| Crystal | Symmetry | Case | Theory | Remark | Result | measured |
|---|---|---|---|---|---|---|
| SnCdSeTe | R3m, #160 | lattice fixed to that of SnGeSeTe | rVV10 | - | average DOS within approximately ±0.2 eV of the Fermi level 0.143 states/eV per atom; mean magnitude of the group velocity on the Fermi surface 4.811 10⁵ m/s | - |
| Ag2Hg | P-6m2, #187 | - | DFT-LDA | - | average DOS within approximately ±0.2 eV of the Fermi level 0.314 states/eV per atom | - |
| Mg4GeSiO8 | P3m1, #156 | lattice fixed to that of Mg4SnSiO8 | r²SCAN | - | harmonic average of the effective mass of holes over crystal directions 4.283 m0 | - |
| Hg2SSe | P3m1 | - | Stillinger-Weber (force field) | - | V/N 26.6 Å3/atom | - |
| W3ReS8 | Pmm2, #25 | -2.4% axial strain in the [001] direction | GFN1-xTB (tight binding) | doubtful: it relaxed to a cell whose proportions differ from the given one's by over 8% | average DOS within approximately ±0.4 eV of the Fermi level 0.199 states/eV per atom; strain-induced change in total energy 4.767 meV/atom; σ_uniaxial (tensile > 0) -3.710 GPa | - |
| Ba2LaRuO6 | P-1, #2 | +2% strain along [100], no Poisson relaxation | WC | - | magnetic moment 0.30 μB/atom | - |
| CsBiO3 | Pm-3m, #221 | -1.6% axial strain in the [001] direction | DFT-LDA | - | strain-induced change in total energy 2.794 meV/atom; σ_uniaxial (tensile > 0) -3.421 GPa | - |
| Ni3SeO6 | R3, #146 | - | BLYP | not the ground state | maximum local spin moment 1.550 μ_B | - |
| ordered Ge1.5Si1.5N4 | Pm, #6 | +1.5% axial strain in the [100] direction | GGA-PBE | - | maximum first-shell Si–neighbour separation r_max 1.785 Å; average transverse strain -0.415 % | - |
| MoSSe | P-3m1, #164 | P-3m1-ordered, unlike-pair fraction 25% | PBE+D3(BJ) | - | E_f -0.83 eV atom⁻¹ | - |
| Mg2SnGeO6 | R3, #146 | (11-20) in-plane biaxial strain of +2% | PBE+D3(BJ) | - | V/N 11.0 Å3/atom | - |
| PbTe | P63/mmc | -3% biaxial strain in the (0001) plane | GFN1-xTB (tight binding) | without LO-TO splitting | highest Γ-point phonon frequency 167 cm^-1 | unstrained PbTe (Fm-3m): highest zone-centre phonon = 31.69 cm⁻¹ (300 K, zone-centre TO phonon) |
| Pb3Si5 | Amm2, #38 | strained +1.2% in shear between [001] and [010] | PET-OMAD-S (machine-learned potential) | - | strain-induced change in total energy 0.172 meV/atom; shear stress σs 0.233 GPa | - |
| Sr2HfSnO6 | Fm-3m, #225 | at p = 6 GPa | GGA-PBE | without LO-TO splitting | highest Γ-point phonon frequency 855 cm^-1 | - |
| Si2CO6 | C2 | - | GGA-PBEsol | - | isotropic shear modulus μ (Hill approximation) 62.79 GPa; VRH Young's modulus 149.7 GPa; polycrystalline Poisson's ratio ν (Hill average) 0.192; longitudinal wave speed cL in a polycrystal 7.492 km/s; S-wave velocity of the polycrystalline material 4.626 km/s | - |
| Si5CGe4 | R3m, #160 | -1% axial strain in the [0001] direction | GGA-PBEsol | - | average DOS within approximately ±0.2 eV of the Fermi level 0.098 states/eV per atom; strain-induced change in total energy 1.155 meV/atom; σ_uniaxial (tensile > 0) -1.947 GPa | - |
| ordered Si0.5Ge0.5 | Pmma, #51 | (100) in-plane biaxial strain of -1% | PET-OMAD-S (machine-learned potential) | - | V/N 20.9 Å3/atom | - |
| ordered Ba0.25Ca0.75O | C2/m, #12 | - | HSE06@PBE | - | theoretical minimum direct energy gap 4.796 eV | - |
| orthorhombic perovskite barium lead oxide | - | starting space group Imma | r²SCAN | doubtful: it includes the strain energy of another functional's geometry | E_f -1.96 eV atom⁻¹ | - |
| MoSeTe | P6_3mc, #186 | (0001) in-plane biaxial strain of +1%, no out-of-plane cell relaxation | GW (G₀W₀@PBE) | - | theoretical VBM–CBM gap 0.89 eV | - |
| ordered AlAs0.75P0.25 | P-43m, #215 | - | GGA-PBEsol | - | E_f -0.46 eV atom⁻¹ | - |
| ordered In2S1.5Te1.5 | Immm, #71 | at p = 2 GPa | PBE+D3(BJ) | - | theoretical VBM–CBM gap 0.00 eV | - |
| HgCd3S2Se2 | P3m1, #156 | (0001) in-plane biaxial strain of +2%, no out-of-plane cell relaxation | r²SCAN | - | theoretical minimum direct energy gap 0.584 eV | - |
| BaTi2SnO6 | Fm-3m, #225 | - | GGA-PBE | - | harmonic average of the effective mass of holes over crystal directions 0.842 m0 | - |
| Au2PdSn | P-6m2, #187 | - | GGA-PBEsol | without LO-TO splitting | highest Γ-point phonon frequency 173 cm^-1 | - |
| thallium indium sulfide-II | R-3m, #166 | - | GGA-PBE | - | V/N 25.1 Å3/atom | volume = 23.39 Å³/atom (diffraction) |
| 3R-WS2 | R3m | -2% biaxial strain in the (10-10) plane | SevenNet-l3i5+D3(BJ) (machine-learned potential) | without LO-TO splitting | highest Γ-point phonon frequency 446 cm^-1 | WS2 (P63/mmc): highest zone-centre phonon = 438 cm⁻¹ (at 300 K, by infrared reflectance, on a pressed pellet) |
| BiTaTe4 | P-6m2, #187 | - | PBE+D3(BJ) | - | E_f -0.09 eV atom⁻¹ | - |
| Ni3AlC | Pm-3m | - | DFT-LDA | doubtful: it includes the strain energy of another functional's geometry | E_f -0.24 eV atom⁻¹ | - |
| ScBCO | - | 2D sheet | GGA-PBEsol | - | average nearest-neighbor distance 1.822 Å; thickness between the outermost atoms 3.061 Å; cell parameter a 2.987 Å; ⟨dNN⟩ (Sc site, 4-fold coordination) 1.987 Å | - |
| Hf2ZrTiO8 | P-42m, #111 | - | GGA-PBEsol | doubtful | CBM effective mass 1.94 m0 | - |
| BaTeSe | Fmmm, #69 | (010) in-plane biaxial strain of -0.5% | vdW-DF | - | strain-induced change in total energy 0.419 meV/atom; mean in-plane stress (negative in compression) -0.362 GPa | - |